TiP-type HfP (P63/mmc), Se substituting for P (site 2 of 2), 1 in 16 by DFT (PBEsol) => ΔE_sub 0.96 eV
(110)-oriented sphalerite zinc telluride surface, 13.1 Å thick by HSE06@PBE => ionisation energy 5.65 eV; vs expt.: ionisation energy 5.76 eV ((110) face)
(11-20)-oriented zinc germanium dinitride surface (R3m), 4.8 Å thick by DFT-LDA (remark: doubtful: it includes the strain energy of another functional's geometry) => surface formation energy 1.77 J m-2
wurtzite CdTe (P63mc), neutral Te vacancy, 36-atom cell, Te-rich by r²SCAN+D3(BJ) (remark: doubtful: it includes the strain energy of another functional's geometry) => E_form 2.87 eV
Cu2InGaO4 (Pmma), neutral Cu vacancy (site 2 of 2), 32-atom cell by HSE06 hybrid DFT => calculated largest energy gap near the Fermi level 1.518 eV, calculated energy separation between the highest filled and lowest empty states 0.000 eV
(010)-oriented Mn2GaB surface (Pmn2_1), 12.9 Å thick by DFT (PBEsol) => WF 4.50 eV
GeSiO4 (Pmn21), (100) surface, 4.2 Å film by DFT (PBEsol) => avg. NN distance r_NN 1.702 Å, distance between the top and bottom atomic planes of the slab 4.858 Å, shortest interatomic distance 1.537 Å
MnNbAs2 (P-3m1) by MACE-MPA-0 (machine-learned potential) => average volume per atom 16.9 Å3/atom
rock-salt NaCl, substitutional Se on the Cl site, 1 out of 16 by MACE-MPA-0 (machine-learned potential) => ΔE_sub 3.23 eV
(10-10)-oriented CoZn surface (P6_3/mmc), 9.0 Å thick by WC => mean density of states in a window of roughly ±0.2 eV centred on E_F 0.933 states/eV per atom, spin polarisation of the electronic states near the Fermi level -59.12 %, largest atomic spin magnetic moment 1.527 μ_B
aluminum monophosphide (Imm2), neutral P vacancy, Al-rich chemical potentials, 32 atoms per supercell, biaxial ε_∥ = -1% in (110) by DFT (PBEsol) => E_form 2.95 eV
(001)-oriented germanium-III surface, slab thickness 7.2 Å, H-passivated by DFT (PBEsol) => ionisation energy 5.15 eV
(10-10)-oriented hcp nickel surface, 4.2 Å thick by vdW-DF-cx => magnetic moment per atom 0.66 μB per atom
Hf4CN (Cmmm) by DFT (PBE) => calculated energy gap 0.00 eV
(11-20)-oriented TiNb3C2N2 surface (P-6m2), 7.6 Å thick by DFT (PBE) => avg. NN distance r_NN 2.089 Å, distance between the top and bottom atomic planes of the slab 6.138 Å, shortest interatomic distance 1.956 Å
(001)-oriented Ta2TiC3 surface (Immm), 9.4 Å thick by PET-MAD-S 1.6 (machine-learned potential) => surface formation energy 3.87 J m-2
InAlSb2 (R3m), (11-20) surface, 4.5 Å film by DFT (PBE) => ionisation energy 4.78 eV
Ga2Al2Sb3As (Pm) by DFT (PBE) => compression modulus 50 GPa
NbWSe4 (P-3m1) by DFT-LDA => mean density of states in a window of roughly ±0.4 eV centred on E_F 0.404 states/eV per atom
(11-20)-oriented MgZnSSe surface (P3m1), 6.1 Å thick by DFT (PBE) => avg. NN distance r_NN 2.366 Å, distance between the top and bottom atomic planes of the slab 4.365 Å, shortest interatomic distance 2.262 Å
SnGeSi2O8 (C2) by DFT (PBE) => calculated largest energy gap near the Fermi level 3.311 eV, calculated energy separation between the highest filled and lowest empty states 3.311 eV
Ge3C (P-4m2) by GFN1-xTB (tight binding) => mean density of states in a window of roughly ±0.4 eV centred on E_F 0.084 states/eV per atom, Hill shear modulus 46.77 GPa, E_Hill 120.6 GPa, enthalpy of mixing ΔH_mix with respect to pure Fd-3m carbon and Fd-3m germanium 783.0 meV/atom, Poisson's ratio (Voigt–Reuss–Hill average) 0.290, speed of sound (longitudinal, polycrystalline) 5.501 km/s
Ba2OS (P3m1), (11-20) surface, 4.6 Å film by DFT (PBE) => surface formation energy 0.22 J m-2
BaHfO2 (R3m), (11-20) surface, 5.5 Å film by DFT-LDA (remark: doubtful: the gap is so narrow that the bands may be crossed or inverted) => calculated energy gap 0.11 eV
MgSn (Pmmn) by DFT-LDA (remark: doubtful) => mean Fermi speed 8.946 10⁵ m/s
Sr2AuC, (001)-oriented film, with a thickness of about 10 Å by DFT (PBEsol) => a 4.014 Å, b-axis length 19.32 Å, avg. NN distance r_NN 2.653 Å, thickness excluding van der Waals radii 7.640 Å
Hf3S5Te (Cm), nanosheet, 2L by r²SCAN+rVV10 (remark: doubtful) => E_vac − E_CBM 5.02 eV
(110)-oriented chalcopyrite copper thiogallate surface, 9.5 Å thick by DFT (PBE) => E_vac − E_CBM 4.16 eV
(010)-oriented TiNbMo2 surface (Imm2), 4.4 Å thick by r²SCAN+rVV10 => WF 4.47 eV
BiSbTe3 (Cm), nanosheet, 1-layer by PBE+D3(BJ) => avg. NN distance r_NN 3.036 Å, thickness excluding van der Waals radii 7.549 Å, a 4.289 Å, b-axis length 22.34 Å
BaZrTe6 (Amm2), nanosheet, 2L by DFT-LDA (remark: doubtful) => mean density of states in a window of roughly ±0.2 eV centred on E_F 0.394 states/eV per atom
TaNbMo2Al12 (Pmmm), neutral Al vacancy (site 2 of 6), 32-atom cell by r2SCAN meta-GGA => mean density of states in a window of roughly ±0.4 eV centred on E_F 0.275 states/eV per atom